Computed values

Calculations on Na3Hg2 (P42/mnm) with PBE yield a ΔH_f of -0.23 eV/atom. In experiments on it, the formation enthalpy is -86.4 kJ/mol (at 291 K).

Calculations on YbHfO₃ (No. 62) with r²SCAN yield a ΔH_f of -3.61 eV/atom.